Computed values

Crystal	Symmetry	System	Theory	Remark	Formation enthalpy [eV/atom]	measured
TaWS2Se2	P3m1	-	DFT-LDA	doubtful: it includes the strain energy of another functional's geometry	-0.91	-
Ge3Sn	R3m	-	DFT (PBEsol)	-	0.04	-
AlOs2W	Fm-3m	-	r2SCAN meta-GGA	-	-0.21	-
YSc2N3	P-3m1	-	PW91	doubtful: it includes the strain energy of another functional's geometry	-1.85	-
AlGaO3	Cm	-	PBE+D3(BJ)	doubtful: it includes the strain energy of another functional's geometry	-2.45	-
CrCuAgO3	Pnna	-	PBE+U	-	-1.24	-
AlB5N4Sb2	Cm	-	PET-OMAD-S (machine-learned potential)	-	-0.35	-
GaGe2SbTe5	P3m1	-	r2SCAN+rVV10	-	-0.10	-
LuNbO4	P2/c	-	DFT (PBEsol)	doubtful: it includes the strain energy of another functional's geometry	-3.21	-
AlSc6B2Sb	P4/mmm	-	DFT (PBEsol)	-	-0.53	-
hexacelsian (barium aluminum silicate)	P-3	-	SevenNet-l3i5 (machine-learned potential)	-	-3.03	BaAl2Si2O8 (phase not stated): formation enthalpy = -4222.1 kJ/mol (298 K)
NiRuGe4	R-3m	-	DFT (PBEsol)	-	-0.17	-
Cd3SiS	P3m1	-	DFT-LDA	doubtful: it includes the strain energy of another functional's geometry	0.08	-
Bi2LiRbO6	R32	-	DFT (PBEsol)	-	-1.12	-
Ba3Ca2Bi3	P-4m2	-	PBE+D3(BJ)	-	-0.64	-
ilmenite LN	-	-	SevenNet-0+D3(BJ) (machine-learned potential)	-	-2.51	LiNbO3 (rhombohedral, R3c): formation enthalpy = -1342 kJ/mol (powder, 298 K, oxide melt solution calorimetry with thermochemical cycle)
WHfN2	P-6m2	-	DFT-LDA	doubtful: it includes the strain energy of another functional's geometry	-1.53	-
SnTaSe2S2	-	2D sheet	DFT (PBEsol)	-	-0.61	-
tetragonal perovskite monostrontium ruthenate	I4/mcm	-	rSCAN	doubtful: it includes the strain energy of another functional's geometry	-2.07	-
SrBaNF	R3m	-	SevenNet-0 (machine-learned potential)	-	-1.81	-
GaIn3O6	R3	-	DFT-LDA	doubtful: it includes the strain energy of another functional's geometry	-1.91	-
CoDyBa2O5	P21	-	PBE+U	-	-2.87	-
CdZnGe2O6	R3	-	DFT (PBE)	-	-1.47	-
TlPI4	Cmmm	-	DFT (PBEsol)	-	-0.34	-